Calculated properties

trigonal Zn4Hg2SeTe5 (P3m1)
functional: PBEsol
Voigt–Reuss–Hill shear modulus: 19.36 GPa
E_VRH: 51.21 GPa
elastic tensor component C11: 75.69 GPa
elastic tensor component C12: 33.84 GPa
elastic tensor component C13: 31.36 GPa
elastic tensor component C33: 90.16 GPa

MoIr8 (I4/mmm)
functional: SevenNet-0 (machine-learned potential)
Voigt–Reuss–Hill shear modulus: 76.46 GPa
E_VRH: 212.4 GPa
elastic tensor component C11: 447.3 GPa
elastic tensor component C12: 232.2 GPa
elastic tensor component C13: 286.2 GPa
elastic tensor component C33: 376.8 GPa

tetragonal CuFe2Zr3 (P4/mmm)
functional: SevenNet-l3i5 (machine-learned potential)
Voigt–Reuss–Hill shear modulus: 27.90 GPa
E_VRH: 78.15 GPa
elastic tensor component C11: 184.8 GPa
elastic tensor component C12: 114.3 GPa
elastic tensor component C13: 110.3 GPa
elastic tensor component C33: 150.3 GPa

hexagonal Cu4NiSr (P-6m2)
functional: PET-OMat-S (machine-learned potential)
Voigt–Reuss–Hill shear modulus: 40.18 GPa
E_VRH: 104.8 GPa
elastic tensor component C11: 125.6 GPa
elastic tensor component C12: 60.14 GPa
elastic tensor component C13: 67.71 GPa
elastic tensor component C33: 172.1 GPa

Hg2AgSb (Amm2)
functional: PET-MAD-S 1.6 (machine-learned potential)
remark: doubtful
Voigt–Reuss–Hill shear modulus: 10.22 GPa
E_VRH: 28.36 GPa
Poisson's ratio (Voigt–Reuss–Hill average): 0.387
isotropic aggregate V_P: 2.473 km/s
polycrystalline transverse sound velocity: 1.063 km/s
θ_D from the mean sound velocity: 116.5 K

tetragonal MgCu6Ge (P4/mmm)
functional: PET-OMat-S (machine-learned potential)
Voigt–Reuss–Hill shear modulus: 33.28 GPa
E_VRH: 90.96 GPa
elastic tensor component C11: 134.1 GPa
elastic tensor component C12: 95.17 GPa
elastic tensor component C13: 108.6 GPa
elastic tensor component C33: 131.7 GPa

rhombohedral Mn4MgS3Se2 (R3m)
functional: r2SCAN
remark: not the ground state
Voigt–Reuss–Hill shear modulus: 16.68 GPa
E_VRH: 45.78 GPa
elastic tensor component C11: 87.06 GPa
elastic tensor component C12: 48.21 GPa
elastic tensor component C13: 43.57 GPa
elastic tensor component C33: 93.88 GPa

hexagonal Ru2Te (P6_3/mmc)
functional: SevenNet-l3i5 (machine-learned potential)
Voigt–Reuss–Hill shear modulus: 22.73 GPa
E_VRH: 64.95 GPa
elastic tensor component C11: 160.1 GPa
elastic tensor component C12: 150.4 GPa
elastic tensor component C13: 126.2 GPa
elastic tensor component C33: 264.4 GPa

orthorhombic Na6O2ClBr (Cmmm)
functional: MACE-MPA-0 (machine-learned potential)
Voigt–Reuss–Hill shear modulus: 20.65 GPa
E_VRH: 48.84 GPa
Poisson's ratio (Voigt–Reuss–Hill average): 0.183
isotropic aggregate V_P: 4.744 km/s
polycrystalline transverse sound velocity: 2.956 km/s
θ_D from the mean sound velocity: 357.0 K

monoclinic SnFeLaPbO6 (Pc)
functional: r2SCAN
remark: not the ground state
Voigt–Reuss–Hill shear modulus: 71.07 GPa
E_VRH: 186.9 GPa
highest spin magnetic moment among all atomic sites: 4.047 μB
Poisson's ratio (Voigt–Reuss–Hill average): 0.315
isotropic aggregate V_P: 5.758 km/s
polycrystalline transverse sound velocity: 2.994 km/s

rhombohedral Mo5Nb2 (R-3m)
functional: PET-OMat-S (machine-learned potential)
Voigt–Reuss–Hill shear modulus: 89.92 GPa
E_VRH: 238.5 GPa
Poisson's ratio (Voigt–Reuss–Hill average): 0.326
isotropic aggregate V_P: 6.026 km/s
polycrystalline transverse sound velocity: 3.060 km/s
θ_D from the mean sound velocity: 401.5 K

tetragonal AlAuPd2 (P4/mmm)
functional: PET-OMAD-S (machine-learned potential)
Voigt–Reuss–Hill shear modulus: 46.65 GPa
E_VRH: 128.1 GPa
elastic tensor component C11: 220.2 GPa
elastic tensor component C12: 130.0 GPa
elastic tensor component C13: 154.7 GPa
elastic tensor component C33: 195.1 GPa

rhombohedral SnZnH6 (R-3)
functional: PET-MAD-S 1.6 (machine-learned potential)
remark: doubtful
Voigt–Reuss–Hill shear modulus: 30.43 GPa
E_VRH: 77.04 GPa
elastic tensor component C11: 93.26 GPa
elastic tensor component C12: 30.81 GPa
elastic tensor component C13: 40.63 GPa
elastic tensor component C33: 83.05 GPa

Mo4NiGaS8 (F-43m), on the lattice of Cr4NiGaS8
functional: MACE-MPA-0 (machine-learned potential)
Voigt–Reuss–Hill shear modulus: 48.89 GPa
E_VRH: 129.2 GPa
elastic tensor component C11: 176.5 GPa
elastic tensor component C12: 93.01 GPa
elastic tensor component C44: 54.34 GPa
Poisson's ratio (Voigt–Reuss–Hill average): 0.322

tetragonal Pd2Co3Si5 (P4/mmm)
functional: PET-OMat-S (machine-learned potential)
Voigt–Reuss–Hill shear modulus: 13.77 GPa
E_VRH: 40.18 GPa
elastic tensor component C11: 189.1 GPa
elastic tensor component C12: 160.6 GPa
elastic tensor component C13: 143.4 GPa
elastic tensor component C33: 185.2 GPa

KUF6 (R-3)
functional: r2SCAN
remark: doubtful
Voigt–Reuss–Hill shear modulus: 10.13 GPa
E_VRH: 25.67 GPa
elastic tensor component C11: 43.37 GPa
elastic tensor component C12: 15.15 GPa
elastic tensor component C13: 3.88 GPa
elastic tensor component C33: 35.56 GPa

monoclinic Ni5PtCoPd3 (Pm)
functional: EAM (force field)
Voigt–Reuss–Hill shear modulus: 52.84 GPa
E_VRH: 143.4 GPa
Poisson's ratio (Voigt–Reuss–Hill average): 0.357
isotropic aggregate V_P: 4.546 km/s
polycrystalline transverse sound velocity: 2.146 km/s
θ_D from the mean sound velocity: 309.4 K

trigonal Co5Ir2Ag3 (P3m1)
functional: PET-OMat-S (machine-learned potential)
Voigt–Reuss–Hill shear modulus: 58.93 GPa
E_VRH: 158.3 GPa
elastic tensor component C11: 302.7 GPa
elastic tensor component C12: 142.1 GPa
elastic tensor component C13: 98.86 GPa
elastic tensor component C33: 247.0 GPa

monoclinic GaCrInF6 (C2)
functional: PBEsol
Voigt–Reuss–Hill shear modulus: 11.31 GPa
E_VRH: 30.21 GPa
highest spin magnetic moment among all atomic sites: 3.226 μB
Poisson's ratio (Voigt–Reuss–Hill average): 0.336
isotropic aggregate V_P: 3.414 km/s
polycrystalline transverse sound velocity: 1.696 km/s

monoclinic Ni3Fe5Mn2 (P2/m)
functional: MEAM (force field)
Voigt–Reuss–Hill shear modulus: 48.26 GPa
E_VRH: 132.0 GPa
Poisson's ratio (Voigt–Reuss–Hill average): 0.368
isotropic aggregate V_P: 5.374 km/s
polycrystalline transverse sound velocity: 2.457 km/s
θ_D from the mean sound velocity: 362.8 K

rhombohedral Ga2In5AsSb6 (R3m)
functional: PET-OMat-S (machine-learned potential)
Voigt–Reuss–Hill shear modulus: 19.32 GPa
E_VRH: 49.60 GPa
elastic tensor component C11: 67.22 GPa
elastic tensor component C12: 26.15 GPa
elastic tensor component C13: 19.52 GPa
elastic tensor component C33: 79.82 GPa

tetragonal Sr2Ca2SiGe (P-4m2)
functional: vdW-DF-C09
Voigt–Reuss–Hill shear modulus: 17.74 GPa
E_VRH: 45.44 GPa
elastic tensor component C11: 57.21 GPa
elastic tensor component C12: 32.34 GPa
elastic tensor component C13: 14.24 GPa

cubic perovskite TaKO3, P4mm before relaxation
functional: SevenNet-0+D3(BJ) (machine-learned potential)
Voigt–Reuss–Hill shear modulus: 116.2 GPa
E_VRH: 289.8 GPa
elastic tensor component C11: 418.5 GPa
elastic tensor component C12: 76.82 GPa
elastic tensor component C44: 89.43 GPa
energy per atom referenced to the Pm-3m structure: 0.00 meV/atom
experimental value: shear modulus 124 GPa, Young's modulus 316 GPa, C11 434.4 GPa (cubic perovskite, single crystal, Brillouin scattering), C12 102.7 GPa (cubic perovskite, single crystal, Brillouin scattering), C44 99 GPa (cubic perovskite, single crystal, Brillouin scattering)

monoclinic Co7Na4O16 (P2_1)
functional: r2SCAN
Voigt–Reuss–Hill shear modulus: 38.56 GPa
E_VRH: 104.4 GPa
highest spin magnetic moment among all atomic sites: 2.769 μB
Poisson's ratio (Voigt–Reuss–Hill average): 0.354
isotropic aggregate V_P: 6.274 km/s
polycrystalline transverse sound velocity: 2.979 km/s

cubic Bi2Lu6O (Fm-3m)
functional: MACE-MPA-0 (machine-learned potential)
Voigt–Reuss–Hill shear modulus: 8.62 GPa
E_VRH: 24.21 GPa
elastic tensor component C11: 47.84 GPa
elastic tensor component C12: 39.80 GPa
elastic tensor component C44: 14.27 GPa
Poisson's ratio (Voigt–Reuss–Hill average): 0.405

orthorhombic Ba4SSe3 (Cmmm)
functional: PET-OMAD-S (machine-learned potential)
Voigt–Reuss–Hill shear modulus: 21.20 GPa
E_VRH: 54.00 GPa
Poisson's ratio (Voigt–Reuss–Hill average): 0.274
isotropic aggregate V_P: 3.714 km/s
polycrystalline transverse sound velocity: 2.074 km/s
θ_D from the mean sound velocity: 211.2 K

cubic SnCoMnHf (F-43m)
functional: r2SCAN
Voigt–Reuss–Hill shear modulus: 113.8 GPa
E_VRH: 283.5 GPa
elastic tensor component C11: 336.1 GPa
elastic tensor component C12: 110.5 GPa
elastic tensor component C44: 114.5 GPa

monoclinic SnSc6GeO4 (C2/m)
functional: SevenNet-l3i5 (machine-learned potential)
Voigt–Reuss–Hill shear modulus: 45.88 GPa
E_VRH: 118.8 GPa
Poisson's ratio (Voigt–Reuss–Hill average): 0.295
isotropic aggregate V_P: 5.744 km/s
polycrystalline transverse sound velocity: 3.096 km/s
θ_D from the mean sound velocity: 415.6 K

rhombohedral Ga2ScBaO6 (R-3)
functional: MACE-MPA-0 (machine-learned potential)
Voigt–Reuss–Hill shear modulus: 29.80 GPa
E_VRH: 81.00 GPa
elastic tensor component C11: 184.3 GPa
elastic tensor component C12: 82.25 GPa
elastic tensor component C13: 46.78 GPa
elastic tensor component C33: 152.9 GPa

rhombohedral Ni2Cu3Pd2 (R3m)
functional: SevenNet-0 (machine-learned potential)
Voigt–Reuss–Hill shear modulus: 46.00 GPa
E_VRH: 126.6 GPa
elastic tensor component C11: 250.5 GPa
elastic tensor component C12: 141.3 GPa
elastic tensor component C13: 119.9 GPa
elastic tensor component C33: 268.4 GPa

Ti2Mn2Co2AlGe (P-4m2)
functional: PET-OMat-S (machine-learned potential)
Voigt–Reuss–Hill shear modulus: 98.68 GPa
E_VRH: 252.0 GPa
elastic tensor component C11: 320.4 GPa
elastic tensor component C12: 120.5 GPa
elastic tensor component C13: 122.8 GPa
elastic tensor component C33: 320.7 GPa

Sc5SbBi4 (I4/m)
functional: MACE-MPA-0 (machine-learned potential)
Voigt–Reuss–Hill shear modulus: 35.10 GPa
E_VRH: 88.40 GPa
elastic tensor component C11: 124.0 GPa
elastic tensor component C12: 35.24 GPa
elastic tensor component C13: 24.46 GPa
elastic tensor component C33: 134.1 GPa